First-principles data

Nd3Si2S8Br (C2/c) was studied in r2SCAN (remark: without LO-TO splitting), where its ω<sub>max</sub>(Γ) equals 572 1/cm. Within r2SCAN+SOC, holes in Ba<sub>2</sub>PCl (R-3m) (remark: The undoped crystal's own electrons and holes change the coefficient by 10 μV/K or more up to 10¹⁸ per cm³ at 900 K, and the second set's often at heavier doping and lower temperature too. Those values hang on the gap, and on giving electrons and holes the same relaxation time. r2SCAN usually makes a gap too narrow. HSE06 gives these bands a gap of 1.81 eV) is found to have a S (900 K, doping 1e+18 cm⁻³) of 406 uV/K, a S (900 K, doping 1e+19 cm⁻³) of 667 uV/K, a S (900 K, doping 1e+20 cm⁻³) of 475 uV/K and a S (900 K, doping 1e+21 cm⁻³) of 279 uV/K. Li<sub>7</sub>SbO<sub>6</sub> (R3) was studied in r2SCAN, where its cell volume per atom equals 9.2 Å3/atom. In experiments on it, the volume is 9.05 Å³/atom (diffraction). Within r2SCAN+rVV10 and r2SCAN, strontium lanthanum phosphide (Sr<sub>3</sub>LaP<sub>3</sub>) (P2<sub>1</sub>3) is found to have an elastic tensor component C<sub>11</sub> of 102 GPa, an elastic tensor component C<sub>12</sub> of 21.0 GPa and an elastic tensor component C<sub>44</sub> of 23.9 GPa. Cu<sub>4</sub>MnSi<sub>2</sub>S<sub>7</sub> (C2) was studied in r2SCAN and PBEsol+U (remark: signs depend on the cell's orientation), where its piezoelectric modulus e<sub>14</sub> equals -0.13 C/m2, its piezoelectric modulus e<sub>16</sub> equals 0.10 C/m2, its piezoelectric modulus e<sub>21</sub> equals 0.11 C/m2, its piezoelectric modulus e<sub>22</sub> equals -0.01 C/m2, its piezoelectric modulus e<sub>23</sub> equals -0.06 C/m2 and its piezoelectric modulus e<sub>25</sub> equals -0.08 C/m2. Within HSE06+SOC, CuPtAsS2 (Cmc21) is found to have an intrinsic electrical conductivity in the c direction divided by the relaxation time at 300 K of 0.00034 ×10¹⁸ per Ω m s, an intrinsic electrical conductivity in the c direction divided by the relaxation time at 600 K of 0.056 ×10¹⁸ per Ω m s and an intrinsic electrical conductivity in the c direction divided by the relaxation time at 900 K of 0.39 ×10¹⁸ per Ω m s. Within r2SCAN, LaNiGa<sub>3</sub> intermetallic (I4mm) is found to have an energy below which phonons contribute half of the electrical resistivity at 77 K of 11 meV. YSc3O6 (P21/m) was studied in r2SCAN, where its optical permittivity ε<sub>opt</sub> equals 4.51, its ionic contribution to the dielectric constant equals 15.3, its index of refraction (n) equals 2.12, its birefringence equals 0.082, its below-bandgap Fresnel reflectance equals 0.130 and its clamped-ion polarisability equals 14.8 Å³ per formula unit.